Computed values

## MgHfIrIn [F-43m]
r2SCAN meta-GGA results
softest optical mode frequency at q = 0 (negative if unstable): 76.02 cm-1

## H4SnP2F2 [C2/m], -3% equibiaxial strain in (001)
rVV10 results
remark: without LO-TO splitting
ω_max(Γ): 2403 cm-1

## Co2Fe3 [C2/m], -2.4% equibiaxial strain in (001)
optB88-vdW results
DOS within ~0.2 eV of EF: 0.864 states/eV per atom
spin polarization P close to the Fermi level: -54.87 %
largest local spin magnetic moment μ_spin: 2.517 μB

## La3GaC [Pm-3m], in the Gd3GaC lattice
HSE06 hybrid DFT results
DOS within ~0.2 eV of EF: 0.524 states/eV per atom

## Si6Sn2CGe3 [Fmm2]
MACE-MPA-0 (machine-learned potential) results
modulus of rigidity (Hill average): 19.76 GPa
VRH-averaged elastic modulus E: 52.32 GPa
maximum zone-centre vibrational frequency of the computational cell: 518.9 cm-1
formation energy referenced to the Fmm2 phases of Si2CGe and Si2SnGe: 29.72 meV/atom
polycrystalline Poisson's ratio ν (Hill average): 0.324
polycrystalline P-wave velocity: 4.339 km/s

## Mg5STe4 [R3m]
r2SCAN meta-GGA results
softest optical mode frequency at q = 0 (negative if unstable): 28.66 cm-1

## Ti3Sn [Pm-3m], uniaxial [111] strain of +1%
vdW-DF3-opt1 results
softest optical mode frequency at q = 0 (negative if unstable): 157.4 cm-1

## HfSnS4 [P-3m1]
rVV10 results
remark: without LO-TO splitting
ω_max(Γ): 335 cm-1

## Pt2Pd3 [I4/mmm], +1% biaxial strain in the (110) plane
DFT (PBEsol) results
DOS within ~0.2 eV of EF: 1.915 states/eV per atom
strain energy: 1.729 meV/atom
mean in-plane stress σ∥ (positive = tensile): 1.813 GPa

## Lu4SnC2Bi [P-6m2]
PET-OMat-S (machine-learned potential) results
average volume per atom: 21 A^3/atom

## HfTi2 [P6/mmm]
rev-vdW-DF2 results
DOS within ~0.2 eV of EF: 0.903 states/eV per atom
average electron speed at the Fermi level: 2.676 10⁵ m/s

## Ba2ScAsS3O3 [Fmm2]
DFT (PBEsol) results
remark: doubtful
CBM effective mass: 0.35 mₑ

## SrN6 [Fddd]
DFT-LDA results
calculated lowest direct bandgap: 3.663 eV

## HfTiIr2Ag2Ga2 [P-4m2]
DFT (PBEsol) results
bulk modulus: 182 GPa

## Sr2Mg2PdPtSi4 [C222]
TM results
DOS within ~0.4 eV of EF: 0.349 states/eV per atom
formation energy referenced to the I-4m2 phases of SrMgPdSi2 and SrMgPtSi2: -1.032 meV/atom

## Cs4Cu4Te3Se [Cm], -3% uniaxial strain along [100]
r2SCAN meta-GGA results
strain energy: 1.941 meV/atom
stress along the uniaxial loading direction (positive for tension): -0.493 GPa

## MgSnZn2Te4 [I-4], in the CdSnZn2Te4 lattice
r2SCAN meta-GGA results
remark: without LO-TO splitting
ω_max(Γ): 226 cm-1

## CuAu-I ordered InGaAs2 [P-4m2]
BLYP results
calculated VBM–CBM gap: 0.0 eV
experimental value: Ga0.5In0.5As (alloy, F-43m): band gap = 0.81 eV

## Mg2CdHgS2Se2 [Pmm2], -1.5% biaxial strain in the (010) plane
DFT-LDA results
average volume per atom: 24 A^3/atom

## AlRuAs [P4/nmm]
HSE06 hybrid DFT results
bulk modulus: 154 GPa

## RbCaSbCl6 [P312]
MS-B86bl results
E_f: -1.6 eV per atom

## Ti3Cu2Pd [P4/mmm], in the Ti3Ir2Pd lattice
r²SCAN-L results
DOS within ~0.2 eV of EF: 1.509 states/eV per atom

## NiAu2Zn [P4mm]
r²SCAN+rVV10 results
E_f: -0.1 eV per atom

## RhCu5 [P2/m]
HSE06 hybrid DFT results
average volume per atom: 12 A^3/atom

## TiRu5Si4 [P4/mmm]
PET-OMat-S (machine-learned potential) results
bulk modulus: 236 GPa

## TaNb2S6H3 [Cm]
SevenNet-0+D3(BJ) (machine-learned potential) results
E_f: -0.9 eV per atom

## ScAlO3 [Pmc21]
DFT-LDA results
average volume per atom: 10 A^3/atom
experimental value: ScAlO3 (Pnma): volume = 9.30 Å³/atom (293 K, diffraction)

## SrBeSbH [P3m1]
r²SCAN+D4 results
calculated lowest direct bandgap: 2.415 eV

## Ga2AlNP2 [Imm2], -2% equibiaxial strain in (001)
r2SCAN meta-GGA results
longest N–neighbour distance in the first coordination sphere: 2.082 Å
out-of-plane strain ε⊥ for the (001) orientation: 2.085 %

## wurtzite zinc sulphide
r2SCAN meta-GGA results
lattice parameter a: 3.806 Å
lattice constant c: 6.246 Å
ρ: 4.130 g/cm^3
mean nearest-neighbour distance: 2.334 Å
mean separation ⟨d⟩ between sulfur and its 4 closest neighbors: 2.335 Å
experimental value: a = 3.82, c = 6.25 Å (wurtzite), density = 4.09 g/cm³ (wurtzite 2H, X-ray density)

## ScGaWO6 [P-31c]
GW (G₀W₀@r²SCAN) results
calculated VBM–CBM gap: 3.8 eV

## V3WGa2C2 [P3m1]
optB88-vdW results
remark: doubtful: it includes the strain energy of another functional's geometry
E_f: -0.4 eV per atom